Crystal	Space group	System	Theory	Remark	Result	measured
BaSrZr2O6	Pmm2	+2.4% uniaxial strain along [001]	HSE06@PBE	-	calculated direct band gap 5.650 eV	-
Rb3CsCl3I	Pm-3m	+1% uniaxial strain along [110]	PBE	-	volume per atom 43.8 A^3/atom	-
6H-GeC	P63mc	started as P63mc (form 2)	TPSS	doubtful: it includes the strain energy of another functional's geometry	E − E(R-3m) -110.1 meV atom⁻¹	-
WMoN2	P63/mmc	-1.6% biaxial strain in the (0001) plane	rSCAN	-	electronic density of states near the Fermi level (within about 0.2 eV) 0.327 states/eV per atom	-
LiAg2Sb	Fm-3m	-	LDA	doubtful: it includes the strain energy of another functional's geometry	E_f -0.20 eV per atom	-
CoAg	Amm2	-	PBE	-	net spin moment 0.85 μB per atom	-
HfNb2VC4	R3m	+0.5% biaxial strain in the (0001) plane	rev-vdW-DF2	-	calculated E_gap 0.00 eV	-
Sc4InN5	R-3m	-1.5% uniaxial strain along [11-20]	PBEsol	-	volume per atom 11.4 A^3/atom	-
GeZrO4	Cmmm	+2% uniaxial strain along [010]	rigid-ion Morse (force field)	-	strain energy 7.426 meV atom⁻¹; stress along the uniaxial loading direction (positive for tension) 10.48 GPa	-
TaNb3CN3	R3m	-	LDA (VWN)	-	electronic density of states near the Fermi level (within about 0.2 eV) 0.419 states/eV per atom	-
VFe2Rh	R-3m	-	PBE	-	largest on-site spin moment 0.970 μB	-
Mo2SSe3	P3m1	-	PBE+D3(BJ)	-	volume per atom 19.0 A^3/atom	-
In3V3N8	Pm	-	PBE	-	volume per atom 15.0 A^3/atom	-
BaSi6N8	Imm2	+5.4% shear strain between [001] and [010]	PBE	-	calculated direct band gap 3.672 eV	-
GdB5C	P4mm	-	PBE	-	Fermi-level density of states 0.346 states/eV per atom; DOS spin polarization near EF -46.06 %; largest on-site spin moment 6.534 μB	-
ZnSnN2	R3m	-	PBE+D3(BJ)	-	volume per atom 13.7 A^3/atom	-
InGaSe2	R3m	at 4 GPa	rVV10	-	minimum optical phonon frequency ω_min at the Γ point (imaginary modes negative) 48.15 cm-1	-
KH2PO3Te	Cm	-1.2% uniaxial strain along [010]	HSE06@PBE	-	calculated E_gap 4.08 eV	-
GeSi2	Cm	at 2 GPa	mBJ	doubtful	electron band mass 0.31 m_e	-
CoCuAl2	R3m	-	MACE-MPA-0 (machine-learned potential)	-	G_Hill 45.50 GPa; E_VRH 121.6 GPa; elastic constant C11 182.0 GPa; elastic constant C12 104.3 GPa; elastic constant C13 81.46 GPa; elastic constant C33 216.6 GPa	-
PbSnTi2O6	P4/mmm	-	revPBE	-	E_f -2.25 eV per atom	-
InGaN2	P3m1	+1.2% shear strain between [0001] and [1-100]	GW (G0W0@PBE)	-	calculated E_gap 0.95 eV	In0.5Ga0.5N (alloy, wurtzite, P63mc): band gap 1.75 eV (film, 295 K, optical absorption)
W2MoS5Se	-	2D sheet	WC	doubtful	electron affinity (EA) 4.19 eV	-
IrCo6	Cmcm	-	vdW-DF-cx	-	electronic density of states near the Fermi level (within about 0.4 eV) 1.383 states/eV per atom; DOS spin polarization near EF -35.13 %; largest on-site spin moment 1.664 μB	-